Calculated properties

crystal & space group & observed & theory & volume [Å³/atom] \\
\hline
ErCu4P2 (erbium copper phosphide) & P42/mnm, no. 136 & - & DFT (r2SCAN) & 14 \\
roquesite (copper indium sulfide) & - & volume 21.22 Å³/atom (diffraction) & DFT (r2SCAN) & 21 \\